Simulation summary

Crystal; Space group; Case; Theory; Remark; Result; measured
Sc2InN3; No. 10; -; r²SCAN; -; "shear modulus (VRH average) 135.4 GPa; Hill-averaged Young's modulus 332.2 GPa; VRH Poisson's ratio 0.227; longitudinal sound velocity vl (polycrystalline) 8.169 km s⁻¹; polycrystalline transverse sound velocity 4.855 km s⁻¹"; -
Pd2CuSn4; No. 166; (10-10)-plane biaxial strain: -0.8%; HSE; -; computed bandgap energy 0.00 eV; -
GaAl3As3Sb; No. 8; (100)-plane biaxial strain: -1%; HSE; -; computed bandgap energy 1.44 eV; -
HgZn4Se4Te; No. 44; -; r2SCAN+SOC; -; harmonic mean of the directional hole effective masses 0.186 m0; -
Mn2As5P3; No. 1; -; r2SCAN+rVV10; -; CBM effective mass 0.95 m0; -
V6RhGa; Pm-3; -; HISS; without LO-TO splitting; maximum zone-center phonon frequency (no LO-TO splitting) 310 cm-1; -
LaHTeSe; No. 6; -; HSE06+D3; -; computed bandgap energy 2.52 eV; -
B2 CoGa; -; [001] axis strained uniaxially by -1%; r²SCAN; -; mean atomic volume 11.5 Å3/atom; unstrained CoGa (Pm-3m): volume 11.92 Å³/atom (diffraction)
CaMgZn; No. 107; -; PET-OMat-S (machine-learned potential); -; heat of formation -0.14 eV per atom; -
MgSe; No. 136; -; HSE; -; computed direct band gap 3.642 eV; MgSe (zincblende, F-43m): band gap 4.0 eV
delafossite AgAlO2; No. 166; (10-10)-plane biaxial strain: +0.8%; r2SCAN+D4; -; "E_strained − E_unstrained 1.922 meV per atom; mean in-plane stress σ∥ (positive = tensile) 3.471 GPa"; -
Sr2MgP2; No. 36; -; HISS+SOC; -; computed direct band gap 2.525 eV; -
Zn6SnO8; Fm-3m; -; PET-OMAD-S (machine-learned potential); -; bulk modulus 148 GPa; -
ZnSnBi2; No. 122; [001] axis strained uniaxially by +1.5%; r2SCAN+SOC; -; computed bandgap energy 0.00 eV; -
Ba2SrZn2; No. 164; -; r²SCAN; -; room-temperature resistivity 100.7 μΩ cm; -
alpha-GeTe; No. 160; (0001)-plane biaxial strain: -0.5%; r²SCAN; -; strain perpendicular to the (0001) plane 0.586 %; -